rhombohedral Li2NiSn3O8 (space group No. 166) was studied in HSE06, where its calculated E_g^dir equals 3.54 eV and its calculated energy gap including spin-orbit interaction equals 3.54 eV.
monoclinic CaC2O4N4H6 (space group No. 14) was studied in r2SCAN+rVV10, where its calculated E_g^dir equals 5.23 eV.
β-LiGaO2 was studied in HSE06, where its calculated E_g^dir equals 5.09 eV and its calculated energy gap including spin-orbit interaction equals 5.09 eV. Experiment gives LiGaO2 (Pna21) an optical gap of 5.6 eV (at an unstated temperature, on a sample made by ion exchange).
Within HSE06, monoclinic Pb(NH3)2Cl2 (space group No. 12) is found to have a calculated E_g^dir of 4.58 eV, a calculated energy gap including spin-orbit interaction of 3.81 eV and a calculated minimum vertical band gap in the presence of SOC of 4.15 eV.
Within HSE06, monoclinic LiCa2Fe2N3 (space group No. 15) is found to have a calculated E_g^dir of 1.66 eV.
monoclinic C15H18O3S2 (space group No. 9) was studied in HSE06, where its calculated E_g^dir equals 3.47 eV and its calculated energy gap including spin-orbit interaction equals 3.47 eV.
PaOSI (space group R3m) was studied in HSE06, where its calculated E_g^dir equals 1.83 eV, its calculated energy gap including spin-orbit interaction equals 1.08 eV and its calculated minimum vertical band gap in the presence of SOC equals 1.28 eV.
rhombohedral FrSr2IO6 (space group No. 146) was studied in HSE06, where its calculated E_g^dir equals 4.22 eV, its calculated energy gap including spin-orbit interaction equals 4.19 eV and its calculated minimum vertical band gap in the presence of SOC equals 4.24 eV.
Within HSE06, monoclinic SrTaF7 (space group No. 11) is found to have a calculated E_g^dir of 7.98 eV, a calculated energy gap including spin-orbit interaction of 7.87 eV and a calculated minimum vertical band gap in the presence of SOC of 7.94 eV.
Within HSE06, RbCdGeP2 (space group P-1) is found to have a calculated E_g^dir of 1.81 eV and a calculated energy gap including spin-orbit interaction of 1.64 eV.
Within HSE06, monoclinic CaTe2O5 (space group No. 14) is found to have a calculated E_g^dir of 4.82 eV, a calculated energy gap including spin-orbit interaction of 4.70 eV and a calculated minimum vertical band gap in the presence of SOC of 4.80 eV.
Within HSE06, tetragonal Ca6Al7O16F (space group No. 122) is found to have a calculated E_g^dir of 5.45 eV and a calculated energy gap including spin-orbit interaction of 5.44 eV.